Task: estimate the HSE06 result for In$_2$Ga$_2$SSe$_3$ in P3m1, No. 156 (-3% biaxial strain in the (0001) plane).
Answer: calculated band gap 1.97 eV

Task: estimate the GW (G0W0@PBE) result for LiNbO$_2$ in P6$_3$/mmc, No. 194 (at 4.5 GPa).
Answer: calculated band gap 2.48 eV

Q: What does LDA give for PdTeSe in P2$_1$/c, No. 14?
A: The calculated band gap is 0.00 eV.

Task: estimate the HSEsol result for InGa$_3$Sb$_4$ in R3m, No. 160.
Answer: calculated band gap 0.54 eV
Experimentally, Ga0.75In0.25Sb (alloy, F-43m) has a band gap of 0.5 eV (polycrystal, 300 K, electrical and optical).

Q: What does PBEsol+SOC give for AuPAsI in Pmm2, No. 25?
A: The calculated band gap is 0.00 eV.

Task: estimate the RPBE result for cubic CsLiMoO$_4$.
Answer: calculated band gap 4.20 eV
Experimentally, it has an optical gap of 4.2 eV (single crystal, optical absorption edge).

Task: estimate the revPBE result for Cd2SSe in R3m.
Answer: calculated band gap 0.86 eV

Q: What does HSE06 give for elpasolite Cs2LiYCl6 in Fm-3m (+2% uniaxial strain along [110], other dimensions held)?
A: The calculated band gap is 6.37 eV.
As measured, unstrained Cs2LiYCl6 (Fm-3m) has a band gap of 7.5 eV (estimate from optical spectroscopy).

Q: What does PBE+D3(BJ) give for AlB7N8 in P-6m2 (at 6 GPa)?
A: The calculated band gap is 1.66 eV.

Task: estimate the PBEsol result for Mn$_3$Co$_6$Ga$_2$Sn in P$\bar{3}$m1, No. 164 (-3.6% uniaxial strain along [0001]).
Answer: calculated band gap 0.00 eV

Task: estimate the HSE06@PBE result for Hf$_5$S$_6$Se$_4$ in P3m1, No. 156.
Answer: calculated band gap 0.92 eV
In experiments on HfS1.2Se0.8 (alloy, CdI2-type layered hexagonal, P-3m1), the band gap is 1.66 eV (300 K, optical absorption).

Q: What does LDA give for Cd2SeTe in P-4m2?
A: The calculated band gap is 0.20 eV.